First-principles data

[LDA] orthorhombic MgGeN₂, substitutional C impurity at the N site (site 2 of 2), substituted fraction x = 1/16: calculated largest Eg near the Fermi energy = 2.169 eV, calculated energy gap between occupied and unoccupied states = 0.438 eV; vs measured: MgGeN2 (Pna21): band gap = 4.28 eV (film, optical transmittance)
[PBEsol] MgZn3O4 [Pm], neutral Zn-on-Mg antisite, 32-atom cell: calculated largest Eg near the Fermi energy = 1.109 eV, calculated energy gap between occupied and unoccupied states = 1.109 eV; vs measured: Mg0.25Zn0.75O (alloy, wurtzite, P63mc): band gap = 3.8 eV (film, 300 K, optical absorption)
[PBE+D3(BJ)] Li3SbTe4 [P-43m]: calculated largest Eg near the Fermi energy = 1.266 eV, calculated energy gap between occupied and unoccupied states = 0.714 eV
[PBE] AlScYN₃ [P3m1], neutral Sc vacancy, supercell of 24 atoms (remark: doubtful: the moment doesn't fit the electron count, so bands are partly filled on this k-mesh): calculated largest Eg near the Fermi energy = 0.721 eV, calculated energy gap between occupied and unoccupied states = 0.000 eV
[PBE] Na2LiGaAs2 [Cmce]: calculated largest Eg near the Fermi energy = 0.673 eV, calculated energy gap between occupied and unoccupied states = 0.673 eV
[PBE] PbAg₂O₂ [C2/c], substitutional Zn impurity at the Ag site (6-fold site), with 12.5% zinc: calculated largest Eg near the Fermi energy = 1.378 eV, calculated energy gap between occupied and unoccupied states = 0.000 eV
[HSE06@PBE] β-ZrNCl, substitutional Br impurity at the Cl site, substituted fraction x = 1/8: calculated largest Eg near the Fermi energy = 2.927 eV, calculated energy gap between occupied and unoccupied states = 2.927 eV; vs measured: undoped ZrNCl (R-3m): band gap = 2.5 eV
[PBE0@PBE] Si₂GeO₆ [C2], neutral O vacancy (site 3 of 3), supercell of 54 atoms: calculated largest Eg near the Fermi energy = 6.488 eV, calculated energy gap between occupied and unoccupied states = 6.488 eV
[PBE0@PBE] Al₂GaInO₆ [R3]: calculated largest Eg near the Fermi energy = 5.656 eV, calculated energy gap between occupied and unoccupied states = 5.656 eV
[PBE0] Al2AsSb [R3m]: calculated largest Eg near the Fermi energy = 1.938 eV, calculated energy gap between occupied and unoccupied states = 1.938 eV
[TPSS] ordered Cd₀.₅Hg₀.₅Te [P1]: calculated largest Eg near the Fermi energy = 0.416 eV, calculated energy gap between occupied and unoccupied states = 0.416 eV
[PBE] SnSi4C5 [R3m]: calculated largest Eg near the Fermi energy = 1.081 eV, calculated energy gap between occupied and unoccupied states = 1.081 eV
[HSE06@PBE] GaTeCl [Pnnm], neutral Te self-interstitial, supercell of 24 atoms: calculated largest Eg near the Fermi energy = 2.156 eV, calculated energy gap between occupied and unoccupied states = 2.156 eV
[PBE] Y₂LiNaO₄ [P2₁]: calculated largest Eg near the Fermi energy = 4.441 eV, calculated energy gap between occupied and unoccupied states = 4.441 eV
[HSE06@PBE] InGa2N3 [P3m1]: calculated largest Eg near the Fermi energy = 1.431 eV, calculated energy gap between occupied and unoccupied states = 1.431 eV
[RPBE] Sc2AlN3 [Immm], neutral N vacancy (site 2 of 2), 30-atom cell: calculated largest Eg near the Fermi energy = 0.575 eV, calculated energy gap between occupied and unoccupied states = 0.000 eV
[LAK] ZrSn3S8 [R-3m], Se substituting for S (next to 3 Sn), 1 in 16: calculated largest Eg near the Fermi energy = 1.181 eV, calculated energy gap between occupied and unoccupied states = 1.181 eV
[WC] rocksalt SrO [Fm-3m], substitutional Ag impurity at the Sr site, with 25% silver: calculated largest Eg near the Fermi energy = 1.071 eV, calculated energy gap between occupied and unoccupied states = 0.000 eV; vs measured: undoped SrO (rock-salt, Fm-3m): band gap = 5.9 eV
[vdW-DF] MgKAs [P4/nmm]: calculated largest Eg near the Fermi energy = 1.297 eV, calculated energy gap between occupied and unoccupied states = 1.297 eV
[HSE06@PBE] HfZrO4 [I41/a], N substituting for O, 12.5% N: calculated largest Eg near the Fermi energy = 2.142 eV, calculated energy gap between occupied and unoccupied states = 2.142 eV, total spin moment ms of the cell = 1 μB, maximum site-projected spin moment = 0.272 μB
[HSE06] La2Cl3Br3 [Pm], Se substituting for Cl (next to 4 Br, 4 Cl and 3 La), 16.7% Se: calculated largest Eg near the Fermi energy = 2.669 eV, calculated energy gap between occupied and unoccupied states = 1.545 eV, total spin moment ms of the cell = 1 μB, maximum site-projected spin moment = 0.509 μB
[HSE06@PBE] wurtzite BP [P63mc], As substituting for P, 1 in 18: calculated largest Eg near the Fermi energy = 1.773 eV, calculated energy gap between occupied and unoccupied states = 1.773 eV; vs measured: undoped BP (adamantine, F-43m): band gap = 2.0 eV (300 K)
[GFN1-xTB (tight binding)] WMo2S3Se3 [Cm], P substituting for S (site 2 of 3), 11.1% P: calculated largest Eg near the Fermi energy = 1.021 eV, calculated energy gap between occupied and unoccupied states = 0.000 eV
[HSE06@PBE] Zr₂SiGeO₈ [I-4]: calculated largest Eg near the Fermi energy = 6.220 eV, calculated energy gap between occupied and unoccupied states = 6.220 eV
[mBJ] Li₅SbO₅ [C2/m], neutral O vacancy (site 2 of 3), supercell of 33 atoms: calculated largest Eg near the Fermi energy = 2.174 eV, calculated energy gap between occupied and unoccupied states = 2.174 eV
[HSE06@PBE] HfSiO₄ [Pmn2₁]: calculated largest Eg near the Fermi energy = 4.886 eV, calculated energy gap between occupied and unoccupied states = 4.886 eV; vs measured: HfSiO4 (amorphous): band gap = 6.0 eV
[HSE06] CdMg₂O₃ [P-3m1]: calculated largest Eg near the Fermi energy = 3.375 eV, calculated energy gap between occupied and unoccupied states = 3.375 eV
[HSE06] In₃P₂As [Cm], neutral As-on-P antisite defect, supercell of 30 atoms: calculated largest Eg near the Fermi energy = 0.904 eV, calculated energy gap between occupied and unoccupied states = 0.904 eV
[PBE] MgZnO2 [Cm], N substituting for O (site 5 of 6), 8.33% N: calculated largest Eg near the Fermi energy = 1.076 eV, calculated energy gap between occupied and unoccupied states = 0.350 eV; vs measured: Mg0.5Zn0.5O (alloy): band gap = 4.5 eV (film, metastable solid solution)
[PBE] ordered AlP₀.₃₇₅As₀.₆₂₅ [Cm], substitutional Se impurity at the As site (site 3 of 5), substituted fraction x = 1/10: calculated largest Eg near the Fermi energy = 1.220 eV, calculated energy gap between occupied and unoccupied states = 0.000 eV
[RPBE] ordered Hf₀.₂₅Ti₀.₇₅O₂ [Cm], substitutional Nb impurity at the Ti site (site 1 of 3), with 16.7% niobium: calculated largest Eg near the Fermi energy = 2.411 eV, calculated energy gap between occupied and unoccupied states = 0.000 eV
[r2SCAN+rVV10] Pb3ZrTi2O9 [P4mm]: calculated largest Eg near the Fermi energy = 2.192 eV, calculated energy gap between occupied and unoccupied states = 2.192 eV